ScSb₃Se₂Te₄, 2D form | DFT-PBE | calculated band-gap energy: 0.8 eV
ordered Ga₁.₅Al₀.₅O₃ in R3 | HSE06@PBE | calculated band-gap energy: 5.1 eV; vs experiment: Ga1.5Al0.5O3 (alloy, monoclinic beta, C2/m): band gap = 5.15 eV (film, XPS energy loss onset)
Sc₂GaAl₃N₆ in Cm | revTPSS | calculated band-gap energy: 2.9 eV
ordered W₀.₇₅Mo₀.₂₅Se₃ in P4mm | WC | calculated band-gap energy: 0.0 eV
Cu2ClI in P4mm | GW (G0W0@PBEsol) | calculated band-gap energy: 1.8 eV
Mg₆ZnO₇ in R3̄m, +1.6% [0001] uniaxial strain | PBE+D3(BJ) | calculated band-gap energy: 3.1 eV
BaTiO₂S in Pm, -0.8% [010] uniaxial strain | DFT (LDA) | calculated band-gap energy: 1.6 eV
rutile-type CoF₂ | r2SCAN+rVV10 | calculated band-gap energy: 1.6 eV
MoSTe in R3m, ε_biax = +1.5% in the (0001) plane | PBE0 | calculated band-gap energy: 1.4 eV
AlGa3N4 in P3m1, -2.25% uniaxial strain along [11-20] | HSE06@PBE | calculated band-gap energy: 3.6 eV; vs experiment: AlGa3N4 (alloy, P63mc): band gap = 3.95 eV (film, 106 nm, 300 K, spectroscopic ellipsometry)
NaScPBr in R3m | DFT-HSE06 | calculated band-gap energy: 3.0 eV
GaTe, 2D form | WC | calculated band-gap energy: 1.5 eV
Ga₄Al₂PAs₅ in P3m1 | DFT-PBEsol | calculated band-gap energy: 0.7 eV
zinc-blende ZnS | rSCAN | calculated band-gap energy: 2.5 eV; vs experiment: band gap = 3.8 eV (cubic, single crystal)
CdHgZnS3 in Imm2 | DFT-PBEsol | calculated band-gap energy: 0.6 eV
Sn2HfS6 in P-3m1 | GW (G0W0@PBE) | calculated band-gap energy: 1.8 eV